irarsite (IrAsS) (P213) | HSE06 | theoretical least direct gap: 2.91 eV
ordered CuAlTe1.5Se0.5 (C2, no. 5) | HSE06 | theoretical least direct gap: 2.05 eV | theoretical band gap with spin-orbit coupling: 1.89 eV
yttrium hafnate pyrochlore | PBE0 | theoretical least direct gap: 5.54 eV | density: 7.53 g/cm³ | energy above competing phases: 38 meV/atom
AgSnON (Pmc2_1, no. 26) | HSE06 | theoretical least direct gap: 2.12 eV | density: 5.73 g/cm³ | energy above competing phases: 436 meV/atom
Pb2Ti3O8 (C2/m, no. 12) | HSE06 | theoretical least direct gap: 3.34 eV | theoretical band gap with spin-orbit coupling: 3.05 eV | density: 6.18 g/cm³ | energy above competing phases: 13 meV/atom
CuCNTe (R3m) | HSE06 | theoretical least direct gap: 2.55 eV | theoretical band gap with spin-orbit coupling: 2.32 eV | density: 3.73 g/cm³ | energy above competing phases: 377 meV/atom
Cs2SiSe3 (C2/m) | HSE06 | theoretical least direct gap: 3.26 eV
Cs2GeI2Cl4 (I4/mmm) | HSE06 | theoretical least direct gap: 1.79 eV
BaIn2O4 (P2_1/c, no. 14) | r2SCAN | theoretical least direct gap: 1.86 eV [experiment: band gap 2.8 eV (monoclinic, powder, diffuse reflectance)]
ordered Ba0.5Ca0.5Te2 (P4/nbm, no. 125) | HSE06 | theoretical least direct gap: 1.58 eV
ZnInON (Pca2_1, no. 29) | r2SCAN | theoretical least direct gap: 0.52 eV
MgTa2N4 (Cmcm, no. 63) | r2SCAN | theoretical least direct gap: 1.26 eV
Li4CoTeO6 (C2) | HSE06 | theoretical least direct gap: 3.99 eV
Li2MnSnSe4 (I-4, no. 82) | HSE06 | theoretical least direct gap: 2.54 eV | theoretical band gap with spin-orbit coupling: 2.47 eV [experiment: Li2MnSnSe4 (orthorhombic): band gap 2.03 eV]
BaTiO3 (Amm2) | r²SCANh | theoretical least direct gap: 4.00 eV | theoretical band gap with spin-orbit coupling: 3.54 eV | density: 5.99 g/cm³ | energy above competing phases: -40 meV/atom [experiment: BaTiO3 (P4mm): band gap 3.3 eV; BaTiO3 (phase II): density 6.02 g/cm³ (calculated density, as from X-ray cell); BaTiO3 (tetragonal, P4mm): smallest direct gap 3.13 eV (single crystal, 298 K, from k^2 extrapolation, optical absorption edge)]
yttrium trifluoride (P-3c1, no. 165) | HSE06 | theoretical least direct gap: 10.02 eV
Zn4V2O9 (P2_1, no. 4) | HSE06 | theoretical least direct gap: 4.01 eV
Y2TeO6 (P2_12_12_1, no. 19) | HSE06 | theoretical least direct gap: 5.30 eV
Cu2ZnGeTe4 (Pmn21) | HSE06 | theoretical least direct gap: 0.64 eV
ordered Mg0.8Cd0.2S (I-4m2, no. 119) | HSE06 | theoretical least direct gap: 3.73 eV | theoretical band gap with spin-orbit coupling: 3.71 eV | density: 2.65 g/cm³ | energy above competing phases: 19 meV/atom
ZnIn2SnO6 (R3, no. 146) | HSE06 | theoretical least direct gap: 3.00 eV
Ag3Se4Cl (R3m, no. 160) | HSE06 | theoretical least direct gap: 1.48 eV
BaPb3Te4 (R-3m) | HSE06 | theoretical least direct gap: 1.55 eV
TlICl4 (Fddd, no. 70) | HSE06 | theoretical least direct gap: 3.16 eV